Computed values

r²SCAN+D4 gives tetragonal La3Mg4Lu [P4/mmm, no. 123] (ε_biax = +2.25% in the (001) plane, all other strains zero) a density of states within about 0.2 eV of the Fermi level of 1.131 states/eV per atom, an energy relative to the unstrained cell of 7.586 meV/atom and a mean in-plane stress, positive in tension of 1.648 GPa.

HSE06 gives Rb2CaF2I2 [I4/mmm] a calculated band gap of 5.31 eV.

PBEsol gives tetragonal RbCd2Zn2As3 [P-4m2, no. 115] (remark: doubtful: the gap is so narrow that the bands may be inverted) a hole mass (harmonic mean over directions) of 0.440 m_e.

HSE06 predicts that rhombohedral LuBiC3N6 [R3, no. 146] (ε_biax = +2% in the (0001) plane, all other strains zero) (remark: doubtful) has a mean electron mass of 1.31 m_e.

r²SCAN gives tetragonal CrPd2Ni [I-4m2, no. 119] a density of states within about 0.4 eV of the Fermi level of 1.107 states/eV per atom, a spin polarisation near the Fermi level of -19.16 % and a largest spin moment on one atom of 3.357 μB.

PBEsol predicts that rhombohedral In4N3P [R3m, no. 160] has a reflectance at 589 nm of 25.86 %, a refractive index at 589 nm of 2.951, an extinction coefficient at 589 nm of 0.557, a refractive index at 193 nm of 1.811 and an extinction coefficient at 193 nm of 1.839.

BLYP gives hexagonal VRh3 [P6_3/mmc, no. 194] a density of states within about 0.2 eV of the Fermi level of 0.668 states/eV per atom.

vdW-DF-cx predicts that cubic SrPtAl [P2_13, no. 198] (constrained to the SrPtGa lattice) has a density of states within about 0.4 eV of the Fermi level of 0.505 states/eV per atom.

BEEF-vdW gives orthorhombic SnSe2 [Pbca, no. 61] (remark: doubtful) a longitudinal speed of sound in a polycrystal of 2.990 km/s, a transverse speed of sound in a polycrystal of 1.229 km/s and an elastic Debye temperature of 131.5 K. Experimentally, SnSe2 (1T, CdI2-type, P-3m1) has a Debye temperature of 180 K (powder, calorimetric, low-temperature heat capacity).

HSE06 predicts that cubic Ga [Im-3m, no. 229] (remark: doubtful: it includes the strain energy of another functional's geometry) has an energy relative to the Pa-3 structure of -16.54 meV/atom.

HSE06 gives orthorhombic Ag2CaSiS4 [Pmn2_1, no. 31] (+1.5% biaxial strain parallel to (001)) an onset of strong absorption (10 per μm) of 4.112 eV, a reflectance at 589 nm of 16.13 %, a refractive index at 589 nm of 2.342, an extinction coefficient at 589 nm of 0.000, a refractive index at 193 nm of 2.257 and an extinction coefficient at 193 nm of 1.297.

r²SCAN gives rhombohedral Ta2NbMo3 [R-3m, no. 166] an energy of formation of 0.02 eV/atom.

vdW-DF3-opt1 gives cinnabar (HgS) [P3221] an elastic constant C33 of 51.75 GPa, an elastic constant C44 of 19.25 GPa and a Poisson's ratio (Hill average) of 0.260. In experiments on it, the C33 is 48.6 GPa (α, 300 K) and the C44 is 21.4 GPa (cinnabar, single crystal).

HISS predicts that cubic ZrB12 [Fm-3m, no. 225] has a calculated band gap of 0.00 eV. Measurements on it find a band gap of 0 eV (a metal, no gap).

LDA predicts that monoclinic Mo3PtS4Te4 [P2/m, no. 10] has a density of states within about 0.4 eV of the Fermi level of 0.437 states/eV per atom.

BEEF-vdW gives CsRbK4I6 [C2/m] a mean electron mass of 0.35 m_e.